Computed values

formula  space group  method  result  expt.
hexagonal TaRh3  P6_3/mmc  LDA  V/N 14.0 Å³ per atom  TaRh3 (Pm-3m): volume 14.38 Å³/atom (diffraction)
rhombohedral CsLaIn2I6  R3  r²SCAN  cell length a 8.778 Å; cell length c 23.20 Å; mass density 4.063 g/cm3; average nearest-neighbour interatomic distance 3.299 Å; shortest bond length from I to its first coordination sphere 3.169 Å; longest I bond length in the first coordination shell 3.814 Å  -
tetragonal Ru2AuGa4  I4/mmm  HSE06  V/N 15.7 Å³ per atom  -
tetragonal Ti2FeH2  I4/mmm  LDA  V/N 8.9 Å³ per atom  -
YAgSeS  P3m1  SevenNet-0 (machine-learned potential)  V/N 25.2 Å³ per atom  -
monoclinic AuGeSiP3  Cm  OFR2  near-Fermi-level density of states (DOS, window half-width ≈ 0.2 eV) 0.110 states/eV per atom  -
CrB-type TiB  -  BLYP  near-Fermi-level density of states (DOS, window half-width ≈ 0.4 eV) 0.621 states/eV per atom  -
rhombohedral CaRuCu2  R3m  PET-OMat-S (machine-learned potential)  lowest Γ-point phonon frequency excluding acoustic modes (imaginary reported as negative) 68.81 1/cm  -